Calculated properties

Formula	Symmetry	System	Functional	Remark	Result	expt.
monoclinic HfPtS2Se2	Pm	-3% uniaxial strain along [010], other dimensions held	HSE06@PBE	-	calculated band gap Eg 0.79 eV	-
trigonal Te	P3121	-1.6% biaxial strain in the (0001) plane	r2SCAN+D3(BJ)	-	atomic volume 33.3 Å3/atom	unstrained Te (P3121): volume 33.94 Å³/atom (diffraction)
monoclinic ordered In0.75Ga0.25N	Cm	Cm order with 46% unlike pairs	r2SCAN	-	mass density 6.733 g/cm³; mean nearest-neighbor separation 2.043 Å; unit-cell parameter a 11.20 Å; unit-cell parameter b 6.916 Å; lattice constant c 8.191 Å; angle between the a and c axes of the conventional cell 133.0 degrees	-
CrF2	P21/c	+1.5% uniaxial strain along [100]	r2SCAN	-	magnetic moment 1.33 Bohr magnetons per atom	-
Fe2PdMn	P3m1	+1% biaxial strain in the (0001) plane	PBEsol	not the ground state; doubtful	calculated band gap Eg 0.00 eV	-
rhombohedral N8Si3Zr3	R3	-	PBEsol	-	atomic volume 11.6 Å3/atom	-
Ga4N3As	P3m1	+3% uniaxial strain along [1-100]	LDA	-	atomic volume 13.6 Å3/atom	-
monoclinic Cu7Zn	P2/m	-	GFN1-xTB (tight binding)	-	atomic volume 14.6 Å3/atom	-
CoPdMn	I4mm	-	MACE-MPA-0 (machine-learned potential)	not the ground state; doubtful: it relaxed to a cell whose proportions differ from the given one's by over 8%	enthalpy of formation 0.02 eV atom⁻¹	-
tetragonal Ta2O5 (tantalum pentoxide)	I4/mmm	-	HSE06@PBE	-	calculated band gap Eg 3.50 eV	Ta2O5 (phase not stated): band gap 4.2 eV (300 K)
MoTe2 (molybdenum ditelluride)	-	free-standing 2D crystal, +1.2% biaxial strain in its plane	HSE06	doubtful: it includes the strain energy of another functional's geometry	E(ε) − E(0) 9.823 meV/atom	-
BrGe2P	-	free-standing 2D crystal	PBE+D2	-	electron effective mass m* 0.18 mₑ	-
V2RuCoSi2	Pmn21	+3.6% shear strain between [010] and [001]	CHGNet 0.3.0 (machine-learned potential)	-	E(ε) − E(0) 1.384 meV/atom; stress in shear 0.913 GPa	-
trigonal ordered Mg0.5Zn0.5Se	P3m1	-	PBE	-	modulus of rigidity (Hill average) 19.36 GPa; isotropic Young's modulus in the Voigt–Reuss–Hill (VRH) scheme 51.41 GPa; structural energy difference relative to the R-3m form -167.7 meV/atom	-
trigonal AgF2HLi2	P-3m1	-0.75% biaxial strain in the (0001) plane	PBE+D3(BJ)	-	atomic volume 10.0 Å3/atom	-
tetragonal Al2BiLaO6	I-42m	-1.5% uniaxial strain along [001]	PBEsol	-	electron effective mass m* 0.29 mₑ	-
trigonal CdHgSeTe	P3m1	-	revPBE+D3(BJ)	doubtful	modulus of rigidity (Hill average) 8.68 GPa; isotropic Young's modulus in the Voigt–Reuss–Hill (VRH) scheme 24.48 GPa; C11 58.19 GPa; C12 42.85 GPa; C13 33.58 GPa; C33 71.26 GPa	-
In3Al5N8	Cm	-	PET-OMat-S (machine-learned potential)	-	atomic volume 12.5 Å3/atom	-
niningerite (magnesium sulfide)	-	+2% biaxial strain in the (001) plane	PBEsol	-	electron effective mass m* 0.35 mₑ	-
rhombohedral GaIn6P7	R3m	-1.6% biaxial strain in the (0001) plane	PBEsol	-	atomic volume 24.1 Å3/atom	-
CuAu-ordered Ga0.5Al0.5N	-	-1.5% biaxial strain in the (110) plane	GW (G0W0 from PBE)	-	calculated minimum direct energy gap 3.903 eV	-
orthorhombic CrHfN3Ti	Imm2	-	PBE	-	electronic DOS in a window of about ±0.2 eV centered on the Fermi energy 0.352 states/eV per atom; spin polarization near EF -18.78 %; maximum site-projected spin moment 2.113 μ_B	-
tetragonal La2Na2O10Si3	I4/mmm	-	r2SCAN	-	electron effective mass m* 1.24 mₑ	-
tetragonal CuLaOSb	P4/nmm	-	PBE	-	electronic DOS in a window of about ±0.2 eV centered on the Fermi energy 0.323 states/eV per atom	-
orthorhombic cesium lead bromide	-	-	LAK	-	electron effective mass m* 0.74 mₑ	-
tetragonal CdSO4 (cadmium sulfate)	I-4	-	PBEsol	doubtful	hole effective mass mh* harmonically averaged over directions 3.748 mₑ	-
monoclinic C2KLaO6	Cm	-1.5% biaxial strain in the (001) plane	HSE06@PBE	doubtful	calculated band gap Eg 7.40 eV	-
rhombohedral O6PbY2Zr	R32	-	optB88-vdW	-	enthalpy of formation -3.14 eV atom⁻¹	-
WMoO4	Cm	at 4.5 GPa	PBE+D3(BJ)	-	maximum distance from Mo to its first-shell neighbors 2.051 Å; volumetric change -5.691 %	-
Mg2PbP2	P-4m2	-	PBE	without LO-TO splitting	maximum zone-center phonon frequency (no LO-TO splitting) 255 1/cm	-
GeSe (germanium selenide)	-	free-standing 2D crystal, +3% biaxial strain in its plane	PBEsol	-	ionization potential (IP) 4.75 eV	-
tetragonal F8PbV2	I4/mmm	-	PBE+U	-	enthalpy of formation -2.95 eV atom⁻¹	-